Within HSEsol+SOC, ZrReSn₂S₈ in C2/m is found to have a density of states within about 0.4 eV of the Fermi energy of 0.269 states/eV per atom. Within r²SCAN, ordered Mg₀.₄Zn₀.₆Se₀.₈Te₀.₂ in Imm2 is found to have a lowest zone-centre optic mode frequency (negative when imaginary) of 45.17 1/cm, an average electronic part of the relative permittivity of 5.683 and a n_avg (long-wavelength limit, mean over directions) of 2.384. ordered Ti₀.₅Hf₀.₅C in R-3m (at the lattice parameters of TiVC₂) was studied in r²SCAN, where its ρ0λ along c equals 22.74 10⁻¹⁶ Ω m². Li₇O₂Cl₃ in I4/mmm was studied in GGA-PBEsol, where its average electron effective mass equals 0.55 m_0. Zn₂AlPN₄ in I-4 was studied in GGA-PBEsol, where its elastic tensor component C13 equals 159.9 GPa, its elastic tensor component C33 equals 289.0 GPa, its elastic tensor component C44 equals 154.4 GPa, its isotropic Poisson ratio (VRH) equals 0.269, its longitudinal wave velocity of the polycrystalline aggregate equals 8.389 km s⁻¹ and its aggregate shear-wave velocity VS equals 4.715 km s⁻¹. Within optB88-vdW, In2AlP2As in I-4m2 (on the lattice of Ga2AlP2As) is found to have a computed band gap Eg of 1.31 eV. Within rVV10, Mo₄AlC₂As in P-6m2 is found to have a density of states within about 0.2 eV of the Fermi energy of 0.662 states/eV per atom. Within r²SCAN, Cs2Au2TeSe5 in C2 is found to have a mh* (harmonic average over directions) of 0.692 m_0, a maximum phonon frequency at Γ (simulation cell) of 236.4 1/cm and an enthalpy of mixing ΔH_mix from the C2/c end members CsAuSe₃ and CsAuTe₃ of -6.727 meV atom⁻¹. Within HSE12s, SrCu2O3 in Pmmn (-1% uniaxial strain along [001]) is found to have a computed band gap Eg of 0.00 eV. ordered GaI₀.₅Br₀.₅ in C2/m was studied in HISS+SOC, where its computed band gap Eg equals 1.28 eV. Within PET-OMAD-S+D3(BJ) (machine-learned potential), CuAu-type copper indium diselenide ((001) in-plane biaxial strain of -1.5%) is found to have a directionally averaged lattice thermal conductivity κL at 300 K of 4.988 W/(m K), a phonon thermal conductivity κph in the plane normal to c at 300 K of 5.227 W/(m K), a c-axis κ_lat at 300 K of 4.509 W/(m K) and an isotropic average of the lattice thermal conductivity tensor at 300 K in the absence of isotopic disorder of 5.037 W/(m K). When unstrained CuInSe2 (I-42d) is measured, the thermal conductivity is 3.7 W/(m K) (298 K). When unstrained CuInSe2 (chalcopyrite, I-42d) is measured, the thermal conductivity is 0.09 W/(cm K) and the thermal conductivity is 0.086 W/(cm K). HfScAu₈Zn₂ in P-1 (P = 4.5 GPa) was studied in r²SCAN, where its lowest zone-centre optic mode frequency (negative when imaginary) equals 42.90 1/cm. La2PdZnO6 in R-3 was studied in r²SCAN, where its Debye temperature (elastic) equals 423.6 K. Li2AuAs in P63/mmc was studied in r²SCAN, where its density of states within about 0.2 eV of the Fermi energy equals 0.064 states/eV per atom. Within MS-PBEl, CuNi₂InSb in P3m1 is found to have a density of states within about 0.2 eV of the Fermi energy of 0.358 states/eV per atom. Within r2SCANh+SOC, BaCaBeSb₂ in Cmc2₁ (P = 0.5 GPa) is found to have a computed band gap Eg of 0.62 eV. copper selenite (CuSeO₃) in P-1 (P = 8 GPa) was studied in evGW0@r2SCAN (remark: not the ground state), where its computed band gap Eg equals 3.03 eV. Experiment gives CuSeO3 (phase not stated) at ambient pressure a band gap of 3.9 eV. Within r²SCAN, Cd3Zn2SeTe4 in R3m is found to have a formation enthalpy of -0.58 eV/atom. Ca4As2BrI in R-3m (+3% shear strain between [11-20] and [1-100]) was studied in GGA-PBEsol, where its strain energy per atom equals 1.972 meV atom⁻¹ and its τ equals 0.737 GPa. Within rigid-ion Morse (force field), Zn2SiO4-III in Pnma (+0.5% biaxial strain in the (010) plane) is found to have a V/N of 12.2 Å³ per atom. When unstrained Zn2SiO4 (R-3) is measured, the volume is 12.46 Å³/atom (diffraction). TiO2 in Pna21 (-2% uniaxial strain along [010]) was studied in HISS, where its computed band gap Eg equals 5.75 eV. Experiment gives unstrained TiO2 (anatase, I41/amd) a band gap of 3.3 eV (298 K, stated as direct). Sn2TiS3Se3 in P3m1 was studied in LDA (remark: without LO-TO splitting), where its top zone-centre optical mode equals 338 1/cm. Within HSE06, CaZnSn in P63mc is found to have a V/N of 23.9 Å³ per atom. Experimentally, it has a volume of 23.86 Å³/atom (diffraction). boron nitride (BN) in P-6m2 was studied in HSE06, where its computed lowest direct bandgap equals 5.830 eV. In the lab, BN (hexagonal layered, P63/mmc) shows a smallest direct gap of 6.36 eV (film, 300 K, photocurrent excitation spectroscopy).